Calculated properties

Q: What does HSE06 give for Sc2Se3 (#206)?
A: The theoretical energy gap is 2.04 eV.
When Sc2Se3 (Fddd) is measured, the band gap is 2.13 eV.

Task: estimate the r²SCAN result for Al3Co (#62).
Answer: theoretical energy gap 0.00 eV

Q: What does HSE06 give for GaNiTa (#216)?
A: The theoretical energy gap is 0.46 eV.

Q: What does HSE06 give for cubic antiperovskite Ca3OSn?
A: The theoretical energy gap is 0.38 eV.

Task: estimate the HSE06 result for AsBiLiNaSr4Te2 (#59).
Answer: theoretical energy gap 1.64 eV

Task: estimate the r²SCAN+rVV10 result for LaS2SbSr2 (#164).
Answer: theoretical energy gap 0.00 eV

Task: estimate the HSE06 result for AgAsIn2Se2 (#119).
Answer: theoretical energy gap 0.54 eV

Task: estimate the r²SCAN result for CoCuHfSn (#216).
Answer: theoretical energy gap 0.06 eV

Task: estimate the r²SCAN result for Nd2O5Re (#87) (remark: 4f levels left out).
Answer: theoretical energy gap 1.29 eV

Task: estimate the r²SCANh result for MgMnFeH6 (F-43m).
Answer: theoretical energy gap 3.10 eV

Q: What does G0W0 with spin-orbit coupling give for BiO4Ta (#13)?
A: The theoretical energy gap is 3.58 eV.
In the lab, BiO4Ta (phase not stated) shows a band gap of 2.7 eV.

Task: estimate the HSE06+D3 result for Cl31CuRe8Se8Te8 (#1).
Answer: theoretical energy gap 2.48 eV

Q: What does r²SCAN give for CoGeMn2 (#44)?
A: The theoretical energy gap is 0.00 eV.

Task: estimate the HSE06 result for Nd2PRbTe2 (#164) (remark: 4f levels left out).
Answer: theoretical energy gap 0.71 eV

Q: What does DD-RSH-CAM with spin-orbit coupling give for CaCdCl6Cs2 (#225)?
A: The theoretical energy gap is 7.68 eV.

Q: What does HSE06 give for Zn2Ga2O5 (Cmcm)?
A: The theoretical energy gap is 2.84 eV.

Q: What does HSE06+D3 give for I2OSn2 (#12)?
A: The theoretical energy gap is 1.76 eV.

Q: What does HSE06 give for NiP2S6Zn (#10)?
A: The theoretical energy gap is 2.86 eV.

Task: estimate the HSE06 result for CsSbSe3 (#4).
Answer: theoretical energy gap 1.98 eV

Q: What does HSE06+D3 give for InSe (#160)?
A: The theoretical energy gap is 1.13 eV.
Experimentally, InSe (R3m) has a band gap of 1.26 eV (300 K, Photoluminescence).

Task: estimate the HSE06 result for TaN2H (R3m).
Answer: theoretical energy gap 2.90 eV

Task: estimate the HSE06 result for TlLu7Ge4O20 (P-1).
Answer: theoretical energy gap 3.67 eV

Task: estimate the r²SCAN+rVV10 result for CsO2Sc (#11).
Answer: theoretical energy gap 3.11 eV

Task: estimate the HSE06 result for Ca8PbCu7F32 (Cmmm).
Answer: theoretical energy gap 4.14 eV